We ran r2SCAN0 on tetragonal Rh2GdSi2 [I4/mmm] and found that its volume is 16.2 Å³/atom. When cubic Ru4CeSb12 [Im-3] is calculated with DFT-PBEsol, the volume is 23.3 Å³/atom. Experimentally, YSb (Fm-3m) has a formation enthalpy of -53 kcal/mol (NaCl type). We ran r2SCAN, corrected for spin-orbit coupling on rock-salt YSb [Fm-3m] and found that its energy of formation is -1.40 eV/atom. We ran optB88-vdW on KInS2 [C2/c] and found that its lattice constant a is 11.068 Å, its lattice constant b is 11.066 Å, its lattice constant c is 15.041 Å and its cell angle β is 100.81 degrees. In the lab, AlP (F-43m) shows a static permittivity of 9.8 (zincblende, 298 K). We ran DFT-r2SCAN on zinc-blende AlP [F-43m] and found that its static permittivity is 9.5. When dwornikite (NiSO4·H2O) is calculated with B3LYP, the isotropic shear modulus is 34.5 GPa, the isotropic Young's modulus is 87.2 GPa, the isotropic Poisson's ratio is 0.263, the elastic constant C11 is 148 GPa, the elastic constant C12 is 64.6 GPa and the elastic constant C13 is 34.1 GPa. In the lab, PtAs2 (Pa-3) shows a band gap of 0.8 eV (polycrystal, thermal gap, approximate, sintered sample, from 700-1000 K data, resistivity vs temperature). When sperrylite (platinum diarsenide) is calculated with vdW-DF-cx, the calculated band gap is 0.18 eV. We ran RPBE on cubic Laves phase Cr2Nb and found that its net moment is 0.00 μB/atom. We ran revTPSS on CsPbI2Br [Pnma] and found that its calculated least direct gap is 1.97 eV. Measurements on ZrN (Fm-3m) find a = 4.56 Å (NaCl type). We ran rVV10 on rock-salt zirconium mononitride [Fm-3m] and found that its lattice constant a is 4.631 Å. As measured, GdRu2 (P63/mmc) has a formation enthalpy of -65.1 kJ/mol, or -0.2249 eV/atom (powder, direct synthesis calorimetry). When GdRu2 [P63/mmc] is calculated with LAK, the energy of formation is -0.30 eV/atom. In experiments on Li2SiO3 (Cmc21), the volume is 9.83 Å³/atom (298 K, diffraction). We ran r2SCAN0 on orthorhombic Li2SiO3 (lithium metasilicate) [Cmc2_1] and found that its volume is 9.6 Å³/atom. We ran DFT-r2SCAN on cubic KNbO3 (potassium niobium oxide) [Pm-3m] and found that its cohesive energy is 5.91 eV per atom. When tetragonal InCsCl3 [I4/m] is calculated with BLYP, the volume is 37.2 Å³/atom. As measured, SmRh2 (Fd-3m) has a formation enthalpy of -197 kJ/mol (by direct synthesis calorimetry). When SmRh2 [Fd-3m] is calculated with PBE+D3, the energy of formation is -0.69 eV/atom. Measurements on Rh (Fm-3m) find a volume of 13.75 Å³/atom (diffraction). We ran r2SCAN+D3 on fcc rhodium metal and found that its volume is 13.5 Å³/atom. We ran BLYP on cadmium chromium selenide spinel and found that its spin moment of Cr is 2.90 μB. In the lab, PtCu3 (Pm-3m) shows a formation enthalpy of -43.19 kJ/mol, or -0.1119 eV/atom (powder, direct synthesis calorimetry). When PtCu3 [Pm-3m] is calculated with r2SCAN+D4, the energy of formation is -0.15 eV/atom. Experiment gives AlTiCo2 (Fm-3m) a formation enthalpy of -220 kJ/mol, or -0.57 eV/atom (powder, 298 K, high-temperature direct synthesis calorimetry). When L21 AlTiCo2 is calculated with MS2, the energy of formation is -0.65 eV/atom. In the lab, LiCaAlF6 (P-31c) shows a Young's modulus of 96 GPa. When colquiriite lithium calcium aluminum fluoride is calculated with HSE06+D3, the isotropic shear modulus is 40.0 GPa, the isotropic Young's modulus is 102 GPa, the isotropic Poisson's ratio is 0.276, the elastic constant C11 is 127 GPa, the elastic constant C12 is 47.0 GPa and the elastic constant C13 is 54.9 GPa. When Ag2WO4 (Fd-3m) is measured, a = 9.35 Å (powder). When gamma-Ag2WO4 [Fd-3m] is calculated with optB88-vdW, the lattice constant a is 9.404 Å. In the lab, ZnS (F-43m) shows a band gap of 3.85 eV (zincblende, 19 K, measured value quoted from literature). When zinc-blende ZnS is calculated with revPBE, the calculated band gap is 2.03 eV. As measured, Ta3N5 (Cmcm) has a formation enthalpy of -849.8 kJ/mol (powder, high-temperature oxide melt drop solution calorimetry). We ran MS2 on anosovite-type tantalum(V) nitride and found that its energy of formation is -1.04 eV/atom. Measurements on SnMnNi2 (Fm-3m) find a = 6.05 Å (L2_1 Heusler, 300 K, powder XRD). We ran r2SCANh on full-Heusler SnMnNi2 and found that its lattice constant a is 6.025 Å. Experimentally, In2Li2GeSe6 (Cc) has a = 12.723, b = 7.453, c = 12.67 Å (single crystal, 296 K, single-crystal diffraction, on the paper's own axes). When monoclinic In2Li2GeSe6 [Cc] is calculated with revPBE, the lattice constant a is 13.162 Å, the lattice constant b is 7.773 Å, the lattice constant c is 13.072 Å and the cell angle β is 109.50 degrees. When hexagonal In3Lu5 [P6_3/mcm] is calculated with vdW-DF2, the energy of formation is -0.21 eV/atom. We ran AM05 on half-Heusler TiCoSb [F-43m] and found that its spin moment of Ti is 0.00 μB and its spin moment of Co is 0.00 μB. In experiments on BiI3 (R-3), the formation enthalpy is -151 kJ/mol (298 K). When rhombohedral bismuth iodide [R-3] is calculated with PBE0, the energy of formation is -0.53 eV/atom. In experiments on TaTl3S4 (I-43m), the volume is 28.20 Å³/atom (diffraction). We ran r2SCAN+D3 on cubic TaTl3S4 [I-43m] and found that its volume is 28.2 Å³/atom. We ran HSEsol on rhombohedral Ce15B8N25 [R-3c] and found that its calculated least direct gap is 0.42 eV. In experiments on CsYHgSe3 (Cmcm), the volume is 30.65 Å³/atom (153 K, diffraction). We ran SCAN on CsYHgSe3 [Cmcm] and found that its volume is 31.5 Å³/atom. When orthorhombic Al2NiY [Cmcm] is calculated with DFT-HSE06, the lattice constant a is 4.009 Å, the lattice constant b is 10.325 Å and the lattice constant c is 6.841 Å.